Simulation summary

| Crystal | Symmetry | lab value | Method | Volume per atom [Å3/atom] |
|---|---|---|---|---|
| LiSn2Si4 | Amm2 | - | rev-vdW-DF2 | 20.9 |
| 15R-zinc sulfide | - | volume = 19.85 Å³/atom (15-layer polytype, diffraction) | SevenNet-0+D3(BJ) (machine-learned potential) | 19.5 |